CuTiF6 (P-31c)
functional: SevenNet-l3i5 (machine-learned potential)
elastic constant C11: 60.89 GPa
elastic constant C12: 17.59 GPa
elastic constant C13: 25.32 GPa
elastic constant C33: 98.07 GPa
elastic constant C44: -30.66 GPa

α-GeSe (Pnma), [010] axis strained uniaxially by -0.75%
functional: HSE
computed band gap: 1.3 eV
experimental value: unstrained GeSe (Pnma): band gap 1.2 eV (optical)

Li2CdSnS4 (I-42m)
functional: vdW-DF3-opt2
computed band gap: 1.7 eV
experimental value: Li2CdSnS4 (orthorhombic, Pmn21): band gap 3.26 eV

NbFeBC (P4/nmm)
functional: MACE-MPA-0 (machine-learned potential)
remark: without LO-TO splitting
top optical phonon: 991 cm⁻¹

CoNi4 (I4/m)
functional: MACE-MPA-0 (machine-learned potential)
remark: without LO-TO splitting
top optical phonon: 254 cm⁻¹

ordered Mg0.5Zn0.5O (C2/m), external pressure of 8 GPa
functional: r²SCAN
mean electron mass: 0.31 electron masses

In3GaP3Sb (Amm2)
functional: MACE-MPA-0 (machine-learned potential)
elastic Debye temperature: 261.8 K

CH4N2O (P2_12_12), external pressure of 1 GPa
functional: r2SCAN+D3(BJ)
remark: without LO-TO splitting
top optical phonon: 3598 cm⁻¹

V3Mo3Sb2 (R32)
functional: GGA-PBEsol
density of states within about 0.2 eV of the Fermi level: 0.634 states/eV per atom

NaSnBr3 (P1)
functional: LDA
remark: doubtful: it includes the strain energy of another functional's geometry
energy of formation: -1.4 eV per atom

ZrNAt (Pmmn)
functional: r2SCAN+D3(BJ)
hole mass (harmonic mean over directions): 0.312 m_e
shear modulus (Hill average): 26.94 GPa
Young's modulus (Hill average): 66.42 GPa
Poisson's ratio (Hill average): 0.233

LaLuN2 (P4/mmm)
functional: PET-OMat-S (machine-learned potential)
volume: 16 Å³ per atom

Ni3Ag2IrCu9 (Cm)
functional: r²SCAN
remark: doubtful
volume: 12 Å³ per atom

ordered Ga0.5Al0.5Bi (Pmm2), ε_biax = +3% in the (001) plane
functional: GGA-PBEsol
mean in-plane stress, positive in tension: 1.672 GPa

Rb2MnBr4 (Fmmm), +2% strain along the [001] axis, no transverse cell relaxation
functional: HSE
computed band gap: 4.5 eV

RuCu3Al3 (R3m), [11-20] axis strained uniaxially by -1%
functional: r²SCAN
mean transverse strain: 0.373 %

Cu3NS4 (I-42m)
functional: PET-OMat-S (machine-learned potential)
lowest optical phonon at the zone centre (negative if imaginary): 43.07 cm⁻¹

Ni2InSn2 (P3m1)
functional: PET-OMat-S (machine-learned potential)
bulk modulus: 89 GPa

C4H12P10S8 (P-1)
functional: rVV10
volume: 16 Å³ per atom

BaSrLiRuO6 (F-43m)
functional: MACE-MPA-0 (machine-learned potential)
bulk modulus: 87 GPa

MoAu2 (P6/mmm)
functional: MACE-MPA-0 (machine-learned potential)
elastic constant C44: 36.09 GPa
Poisson's ratio (Hill average): 0.370
longitudinal speed of sound in a polycrystal: 3.917 km/s
transverse speed of sound in a polycrystal: 1.778 km/s
elastic Debye temperature: 232.3 K

Hf2GeSiO8 (P2/m)
functional: MS1
computed band gap: 2.2 eV

HfZrTaSe6 (Cm)
functional: rVV10
density of states within about 0.2 eV of the Fermi level: 0.359 states/eV per atom
shear modulus (Hill average): 24.48 GPa
Young's modulus (Hill average): 60.51 GPa
Poisson's ratio (Hill average): 0.236

CoPd7 (Fm-3m)
functional: r²SCAN
bulk modulus: 176 GPa